Simulation summary

DFT (PBE) predicts that tetragonal LaScNb2O8 [I-4] (+3% uniaxial strain along [001], other dimensions held) (remark: doubtful) has a conduction-band effective mass of 2.02 m0.
DFT-LDA predicts that monoclinic In3As2Sb [Cm] (Cm order with 44% unlike pairs) has a calculated band gap of 0.0 eV.
SevenNet-l3i5 (machine-learned potential) predicts that rhombohedral Cd2SeTe [R-3m] has a ΔE_f of -0.4 eV per atom.
PET-MAD-S 1.6+D3(BJ) (machine-learned potential) predicts that rhombohedral Sb2Te3 [R-3m] (+2% biaxial strain in the (0001) plane) has an energy relative to the unstrained structure of 4.565 meV/atom and a mean in-plane stress σ_∥ (positive = tensile) of 1.076 GPa.
DFT (PBE) gives orthorhombic Mg3HgO4 [Cmmm] a ΔE_f of -2.0 eV per atom.
DFT (PBE) predicts that hexagonal NiAl7 [P-6m2] (+1.5% biaxial strain in the (0001) plane) has an electronic density of states near the Fermi level (within about 0.2 eV) of 0.385 states/eV per atom.
Stillinger-Weber (force field) predicts that Hg3ZnTe4 [P-4m2] (+2.4% biaxial strain in the (001) plane, other dimensions held) has an energy relative to the unstrained structure of 11.10 meV/atom and a mean in-plane stress σ_∥ (positive = tensile) of 2.204 GPa.
When BaFeO3 (Pm-3m) is measured, a = 3.97 Å (cubic perovskite, powder). When BaFeO3 (perovskite type) is measured, the density is 6.303 g/cm³ (X-ray cell volume). r2SCAN meta-GGA predicts that cubic BaFeO3 has a lattice constant a of 3.941 Å, a crystal density of 6.542 g/cm3 and an avg. NN distance r_NN of 2.134 Å.
DFT (PBEsol) gives rhombohedral In5PAs4 [R3m] a ΔE_f of -0.2 eV per atom.
rev-vdW-DF2 predicts that hexagonal ScBN2 [P-6m2] has a cell volume per atom of 10 Å^3/atom.
r2SCAN meta-GGA gives Y2Sc3InN6 [P3m1] (on the lattice of Y2Sc3GaN6) a calculated band gap of 0.8 eV.
HSE06+D3(BJ) predicts that tetragonal In2AlPAs2 [I-4m2] has a calculated direct gap E_g,dir of 1.249 eV.
EAM (force field) gives cubic NiPt [Pm-3m] (at 1.5 GPa) a cell volume per atom of 12 Å^3/atom.
DFT (PBE) predicts that orthorhombic Fe3Co4Ni5 [Pmm2] (+3.6% shear strain between [001] and [010]) has a magnetic moment of 1.5 Bohr magnetons per atom.
PBE+D3 gives rhombohedral Mg2AuCu3 [R-3m] (+1.5% biaxial strain in the (0001) plane) a calculated band gap of 0.0 eV.
r2SCAN meta-GGA gives TiGeSi2O8 [P3m1] a lattice constant a of 5.418 Å, a c-axis lattice parameter of 9.208 Å, a crystal density of 2.161 g/cm3, an avg. NN distance r_NN of 1.661 Å, a smallest first-neighbour distance of silicon of 1.612 Å and a d_max from Si to its first coordination shell of 1.640 Å.